Comparing methods with experiment: band gap

### Laves phase CsBi2
| source | value | notes |
|---|---|---|
| LDA | 0.00 eV | calculated |
| GGA-PBE | 0.00 eV | calculated |
| GGA-PBEsol | 0.00 eV | calculated |
| lab | 0 eV | a metal, no gap |

### thenardite-type Ag2SO4
| source | value | notes |
|---|---|---|
| LDA | 1.05 eV | calculated |
| mBJ | 3.37 eV | calculated |
| GW (G₀W₀@r²SCAN) | 3.13 eV | calculated |
| lab | 3.86 eV | orthorhombic, powder, 300 K, UV-vis-NIR diffuse reflectance |

### C15 YPt2
| source | value | notes |
|---|---|---|
| LDA | 0.00 eV | calculated |
| GGA-PBEsol | 0.00 eV | calculated |
| GGA-PBE | 0.00 eV | calculated |
| lab | 0 eV | C15, a metal, no gap |

### brookite TiO2 (Pbca)
| source | value | notes |
|---|---|---|
| HSE06 | 3.86 eV | calculated |
| PBE0 | 4.59 eV | calculated |
| r²SCAN | 2.73 eV | calculated |
| lab | 3.0 eV | brookite |
| lab | 2.96 eV | brookite |

### FeNb4Se8 (P63/mmc)
| source | value | notes |
|---|---|---|
| HSE06 | 0.00 eV | calculated |
| r²SCAN+rVV10 | 0.00 eV | calculated |
| r²SCAN | 0.00 eV | calculated |
| lab | 0 eV | metallic, no gap |

### CePt2Si2 (P4/nmm)
| source | value | notes |
|---|---|---|
| r²SCAN | 0.00 eV | calculated |
| GGA-PBEsol | 0.00 eV | calculated |
| HSE06 | 0.00 eV | calculated |
| lab | 0 eV | CaBe2Ge2 type, a metal, no gap |

### Cs2MgGe3Se8 (P212121)
| source | value | notes |
|---|---|---|
| GGA-PBE | 1.54 eV | calculated |
| r²SCAN | 1.96 eV | calculated |
| GGA-PBEsol | 1.46 eV | calculated |
| lab | 2.04 eV | orthorhombic |

### Lu2S3 (R-3c)
| source | value | notes |
|---|---|---|
| GGA-PBEsol | 2.28 eV | calculated |
| r²SCAN | 2.86 eV | calculated |
| PBE0 | 4.22 eV | calculated |
| lab | 3.2 eV | - |

### hexagonal PuGa3
| source | value | notes |
|---|---|---|
| r²SCAN | 0.00 eV | calculated |
| lab | 0 eV | a metal, no gap |

### ScMo6S8 (R-3)
| source | value | notes |
|---|---|---|
| r²SCAN | 0.00 eV | calculated |
| r²SCAN+rVV10 | 0.00 eV | calculated |
| lab | 0 eV | Chevrel phase, a metal, no gap |

### LaRhSi3 (I4mm)
| source | value | notes |
|---|---|---|
| LDA | 0.00 eV | calculated |
| HSE06 | 0.00 eV | calculated |
| GGA-PBE | 0.00 eV | calculated |
| lab | 0 eV | a metal, no gap |

### SrPd2P2 (I4/mmm)
| source | value | notes |
|---|---|---|
| GGA-PBE | 0.00 eV | calculated |
| r²SCAN | 0.00 eV | calculated |
| GGA-PBEsol | 0.00 eV | calculated |
| lab | 0 eV | a metal, no gap |